Al2GaP2As (space group P3m1) by HSE06@PBE => calculated electronic band gap 2.13 eV
WMo2S6 (space group Cm) by GLLB-SC => calculated electronic band gap 1.29 eV
(100) LaSi2TaO8 surface (space group I-4m2), 10.4 Å thick film by DFT (PBE) => calculated electronic band gap 2.91 eV
(110) chalcopyrite-type zinc silicon phosphide surface, 9.5 Å thick film by DFT-LDA => calculated electronic band gap 0.98 eV [expt.: bulk ZnSiP2 (I-42d): band gap = 2.13 eV (77 K, pseudodirect or indirect, weak, E perpendicular to c, possibly defect-related, absorption)]
Cs3P2Cl9 (space group P-3m1) by r2SCAN meta-GGA => calculated electronic band gap 2.34 eV
BN (space group P-6m2), sheet, 3 layers by rev-vdW-DF2 (remark: doubtful: differences from other cells or methods may come from unequal k-meshes, smearings or other settings) => calculated electronic band gap 4.27 eV [expt.: BN (P-6m2): optical gap = 5.83 eV (film, 1 layer, UV-vis absorption)]
ZrSeTe (space group P3m1), sheet, 1-layer-thick film by vdW-DF-C09 => calculated electronic band gap 0.00 eV
Cs2PtC2 (space group P-3m1), (11-20) surface, 11.2 Å film by HSE06@PBE => calculated electronic band gap 1.68 eV
InGaS3 (space group R32), (10-10) surface, 5.5 Å film by HSE06@PBE => calculated electronic band gap 3.03 eV [expt.: bulk InGaS3 (P61): band gap = 2.73 eV (imaging spectroscopic ellipsometry)]
(110) anatase-type zirconia surface, 4.2 Å thick film by HSE06@PBE => calculated electronic band gap 4.72 eV [expt.: bulk ZrO2 (phase not stated): band gap = 5.8 eV]
(0001) ScAu3 surface (space group P6_3/mmc), 9.6 Å thick film by DFT (PBEsol) => calculated electronic band gap 0.00 eV
(100) orthorhombic magnesium silicon nitride surface (space group Pna2_1), 7.9 Å thick film by PBE+D3 => calculated electronic band gap 2.24 eV [expt.: bulk MgSiN2 (Pna21): band gap = 5.6 eV (X-ray emission and absorption)]
tetragonal platinum(II) sulfide by HSE06@PBE => calculated electronic band gap 1.57 eV [expt.: band gap = 0.64 eV (thermal gap)]
antimony trisulfide (Sb2S3) (space group C2/m) by HSE06@PBE => calculated electronic band gap 1.40 eV [expt.: Sb2S3 (orthorhombic stibnite, Pnma): band gap = 1.7 eV (single crystal, optical absorption)]
(010) alpha-RbC2N3 surface, 9.8 Å thick film by HSE06@PBE => calculated electronic band gap 5.57 eV
PbSnSeTe (space group R3m), (11-20) surface, 6.6 Å film by HSE06@PBE => calculated electronic band gap 0.69 eV